Simulation summary

formula  space group  theory  result  measured
hexagonal Fe3InGe2  P6/mmm  DFT-r2SCAN  Fe 3d partial density of states at the Fermi level per eV per Fe atom 0.48; In 5s partial density of states at the Fermi level per eV per In atom 0.003; In 5p partial density of states at the Fermi level per eV per In atom 0.18; Ge 4s partial density of states at the Fermi level per eV per Ge atom 0.043; Ge 4p partial density of states at the Fermi level per eV per Ge atom 0.14  -
tetradymite-type Sb2Te2Se  -  GW (G0W0@HSE06)  calculated minimum direct band gap 0.44 eV; quasiparticle renormalization factor Z at the VBM 0.77; quasiparticle weight at the conduction band minimum 0.78  band gap 0.34 eV (296 K, optical transmission)
tetragonal CrNi12Ga3  P4/mmm  DFT-r2SCAN  free-carrier plasma frequency 2.51 eV; √⟨v_F²⟩ 2.01 ×10⁵ m/s; ρλ 20.1 ×10⁻¹⁶ Ω m²; smallest intraband plasma frequency 1.98 eV; ħω_p (max) 2.74 eV; electrical resistivity times electron mean free path (ρ·λ) for transport along the best axis 16.5 ×10⁻¹⁶ Ω m²  -
Rb2CuP  Cmcm  r2SCAN+rVV10 shifted to the HSE06 gap  refractive index n_a at 589 nm 2.44; b-axis refractive index at 589 nm 2.84; refractive index for 589 nm light polarised parallel to the c-axis 3.01  -
In2GaVO6  R3  r2SCAN+U  mean Bader effective charge Q_B of In 1.96 e; mean Bader effective charge Q_B of Ga 1.99 e; mean Bader effective charge Q_B of V 1.96 e; mean Bader effective charge Q_B of O -1.31 e  -
orthorhombic Pt2ZrGe  Cmcm  DFT-r2SCAN  calculated band gap 0.00 eV  -
tetragonal Mg6In2N  P4/mmm  DFT-r2SCAN  mean atomic volume 19.0 A^3/atom  -
Eu7Cl2F12  P-6  DFT-r2SCAN  mean Bader effective charge Q_B of Eu 1.68 e; mean Bader effective charge Q_B of Cl -0.82 e; mean Bader effective charge Q_B of F -0.84 e  -